Q: What does r²SCAN give for the (001) facet of Ca$_2$SbH (P4/nmm, tetragonal)?
A: The VBM depth below vacuum is 3.5 eV.

Task: estimate the r²SCAN result for a SmNi2Sb2(100) slab (P4/nmm, tetragonal) (spin-restricted).
Answer: work function φ 4.2 eV

Task: estimate the band alignment in G0W0 (on r2SCAN's bands) result for the (100) facet of Li$_2$CdSiSe$_4$ (I-4, tetragonal) (remark: about 1.0 eV less on a face of like energy; a learned potential puts a cut that couldn't be used 0.10 J/m² lower).
Answer: G0W0 driving force for photocatalytic hydrogen evolution at pH 7 1.06 eV and lesser of the water reduction and oxidation margins at pH 7 from G_0W_0 band edges of the most stable face 1.06 eV

Task: estimate the r²SCAN result for orthorhombic ZnSiN$_2$.
Answer: ΔE$_f$ -1.0 eV atom⁻¹

Task: estimate the r²SCAN result for MgV$_{11}$Ga$_8$C$_4$ (C2, monoclinic) (no spin).
Answer: ρ$_{calc}$ 6.74 g/cm3, cohesive energy 4.81 eV atom⁻¹ and electronic DOS g(E$_F$) 0.536 per eV per atom

Task: estimate the r²SCAN result for Co$_6$Si$_2$B (P-62m, hexagonal) (no spin).
Answer: mean atomic volume 10 Å³/atom

Task: estimate the a fit to the RPA's screening (on r2SCAN's bands) result for Zn$_5$SeS$_4$ (I-4m2, tetragonal).
Answer: screening parameter 1.27 Å⁻¹

Q: What does r2SCAN+rVV10 give for BaN$_2$ (C2/c, monoclinic)?
A: The total magnetic moment per atom is 0.0 μ_B/atom.

Task: estimate the r²SCAN result for the (0001) surface of Sc2C (R-3m).
Answer: surface formation energy 1.1 J/m2

Task: estimate the HSE result for willemite (Zn$_2$SiO$_4$).
Answer: mean atomic volume 13 Å³/atom
When it is measured, the volume is 12.46 Å³/atom (diffraction).

Q: What does r2SCAN+U give for the (111) facet of VO (Pmmn, orthorhombic)?
A: The surface formation energy is 1.9 J/m2.

Q: What does r2SCAN+rVV10 give for Ca$_2$Ni$_7$P$_4$ (Pmn2$_1$, orthorhombic)?
A: The modulus of rigidity is 75 GPa and the modulus of elasticity is 192 GPa.

Task: estimate the r²SCAN result for the (100) facet of Bi$_{25}$GaO$_{39}$ (P1, triclinic).
Answer: surface formation energy 0.5 J/m2

Task: estimate the r²SCAN result for Ni3Al13 (R3c).
Answer: ρ$_{calc}$ 3.72 g/cm3, E$_{hull}$ (compound itself excluded from the hull) 94 meV/atom, cohesive energy 4.01 eV atom⁻¹ and electronic DOS g(E$_F$) 0.38 per eV per atom

Q: What does HSE give for BaLa2MgO5 (I4/mcm)?
A: The computed VBM–CBM gap is 5.0 eV.

Q: What does r2SCAN+U give for triclinic CuWO$_4$?
A: The computed minimum direct band gap is 2.24 eV.